DFT results

Mg3ZnS3Se (space group No. 25) was studied in DFT-PBEsol (remark: without LO-TO splitting), where its top zone-centre optical mode equals 354 cm^-1.
PbHg3SeTe3 (space group No. 123) was studied in MACE-MPA-0 (machine-learned potential) (remark: without LO-TO splitting), where its top zone-centre optical mode equals 104 cm^-1.
Within rigid-ion Morse (force field), SnGeO4 (space group No. 65) (remark: without LO-TO splitting) is found to have a top zone-centre optical mode of 917 cm^-1.
Within DFT-PBEsol, LiBaBi (space group P-6m2) (remark: without LO-TO splitting) is found to have a top zone-centre optical mode of 334 cm^-1.
Within SevenNet-0 (machine-learned potential), titanium mononitride (-2.4% [111] uniaxial strain) (remark: without LO-TO splitting) is found to have a top zone-centre optical mode of 511 cm^-1.
Within PBE+D3(BJ), W2S3Se (space group No. 156) (under 3 GPa) (remark: without LO-TO splitting) is found to have a top zone-centre optical mode of 439 cm^-1.
MgPbS2 (space group No. 123) was studied in PET-MAD-S 1.6 (machine-learned potential) (remark: without LO-TO splitting), where its top zone-centre optical mode equals 196 cm^-1.
Fe2CoNi (space group No. 225) was studied in SevenNet-l3i5 (machine-learned potential) (remark: without LO-TO splitting), where its top zone-centre optical mode equals 253 cm^-1.
Within PET-MAD-S 1.6 (machine-learned potential), Zn5STe4 (space group No. 160) (remark: without LO-TO splitting) is found to have a top zone-centre optical mode of 304 cm^-1.
CoPtCu (space group No. 156) was studied in PET-OMat-S (machine-learned potential) (remark: without LO-TO splitting), where its top zone-centre optical mode equals 253 cm^-1.
Al2NP (space group No. 160) was studied in DFT-PBE (remark: without LO-TO splitting), where its top zone-centre optical mode equals 628 cm^-1.
CaF2-type cobalt disilicide was studied in DFT-PBE (remark: without LO-TO splitting), where its top zone-centre optical mode equals 330 cm^-1.
Na2PtGeO4 (space group No. 164) was studied in PET-OMat-S (machine-learned potential) (remark: without LO-TO splitting), where its top zone-centre optical mode equals 490 cm^-1.
Within MACE-MPA-0 (machine-learned potential), Ru2NiSi6 (space group No. 71) (remark: without LO-TO splitting) is found to have a top zone-centre optical mode of 413 cm^-1.
tetragonal cesium superoxide (under biaxial strain of -3.6% in the (001) plane, other dimensions fixed) was studied in DFT-r2SCAN (remark: without LO-TO splitting), where its top zone-centre optical mode equals 1192 cm^-1. Experimentally, unstrained CsO2 (I4/mmm) has a highest zone-centre phonon of 1136 cm⁻¹ (single crystal, Raman).
Within DFT-PBEsol, lutetium monotelluride (space group No. 225) (lattice fixed to that of LaTe) (remark: without LO-TO splitting) is found to have a top zone-centre optical mode of 91 cm^-1.